1. BaCuSF (space group P4/nmm, tetragonal), based on the r2SCAN crystal structure: LC-ωPBE computed electronic band gap 7.57 eV [measured: band gap = 3.2 eV (optical measurement)]
2. rhombohedral CsGeBr<sub>3</sub>, r2SCAN+rVV10 optimized structure: DD-r²SCANH with spin-orbit coupling computed electronic band gap 2.00 eV
3. zircon-type YbVO<sub>4</sub>: HSE06+D3 computed electronic band gap 4.62 eV [measured: optical gap = 3.79 eV (at an unstated temperature, by optical absorption, on a single crystal)]
4. mixed-valence perovskite CsAuCl<sub>3</sub>, r2SCAN+rVV10 optimized structure: HLE17 computed electronic band gap 0.39 eV
5. CaZn<sub>2</sub>P<sub>2</sub> (space group P-3m1, trigonal): r²SCAN0 computed electronic band gap 2.35 eV
6. Rb<sub>2</sub>In<sub>2</sub>(Te<sub>4</sub>O<sub>10</sub>)(TeO<sub>3</sub>)<sub>2</sub> (space group P-1, triclinic): HSE06+D3 computed electronic band gap 4.34 eV
7. K<sub>4</sub>Ge(P<sub>2</sub>S<sub>6</sub>)<sub>2</sub> (space group C2/c, monoclinic), r2SCAN+rVV10 optimized structure: PBE0 computed electronic band gap 3.88 eV [measured: K4Ge(P2S6)2 (monoclinic): band gap = 3.0 eV (single crystal)]
8. LiIO3 (space group P63): HSE06 computed electronic band gap 5.39 eV [measured: band gap = 4.37 eV (298 K)]
9. rutile SnO<sub>2</sub> (space group P4<sub>2</sub>/mnm, tetragonal): HSE06, corrected for spin-orbit coupling computed electronic band gap 2.94 eV [measured: band gap = 3.8 eV (rutile, powder, UV-vis-NIR diffuse reflectance)]
10. lacunar spinel AlV<sub>4</sub>S<sub>8</sub> (space group F-43m, cubic): MS2 computed electronic band gap 0.23 eV
11. brannerite-type MgV<sub>2</sub>O<sub>6</sub>: HSEsol (remark: it relaxed far from the starting structure) computed electronic band gap 4.33 eV
12. hexagonal LaBr3 (space group P63/m): HSE06 computed electronic band gap 4.65 eV [measured: band gap = 5.9 eV]
13. CaTaO2N (space group Pmc21), on the r2SCAN structure: G₀W₀@r²SCAN computed electronic band gap 2.96 eV [measured: CaTaO2N (orthorhombic perovskite, Pnma): band gap = 2.4 eV (powder, diffuse reflectance)]
14. monoclinic WO<sub>2</sub>: LDA computed electronic band gap 0.00 eV
15. lillianite Pb<sub>3</sub>Bi<sub>2</sub>S<sub>6</sub>: HSE06+D3 computed electronic band gap 1.10 eV
16. orthorhombic SiP (space group Cmc2<sub>1</sub>, orthorhombic): HSEsol computed electronic band gap 1.91 eV [measured: band gap = 1.71 eV]
17. Ruddlesden–Popper Sr<sub>3</sub>Ti<sub>2</sub>O<sub>7</sub> (space group I4/mmm, tetragonal), based on the r2SCAN crystal structure: PBE0 computed electronic band gap 4.18 eV [measured: band gap = 3.14 eV (powder, UV-visible diffuse reflectance)]
18. tetragonal BiOCl (space group P4/nmm), on the r2SCAN+rVV10 structure: B3LYP (remark: it relaxed far from the starting structure) computed electronic band gap 4.04 eV [measured: band gap = 3.4 eV (optical gap)]
19. KSi<sub>2</sub>P<sub>3</sub> (space group C2/c, monoclinic): rev-vdW-DF2 computed electronic band gap 1.02 eV
20. yellow-phase CsSnI3 (space group Pnma): HSE06 computed electronic band gap 2.68 eV
21. BN (space group F-43m, cubic): HSEsol computed electronic band gap 5.72 eV [measured: band gap = 6.4 eV (cubic)]
22. CdP<sub>4</sub> (space group P2<sub>1</sub>/c, monoclinic): HSE06 computed electronic band gap 1.04 eV [measured: band gap = 1.0 eV (monoclinic)]
23. CaSi2B2O8 (space group Pnma): BLYP computed electronic band gap 5.66 eV
24. 6H-perovskite Ba<sub>3</sub>ZnSb<sub>2</sub>O<sub>9</sub>: HSEsol computed electronic band gap 4.41 eV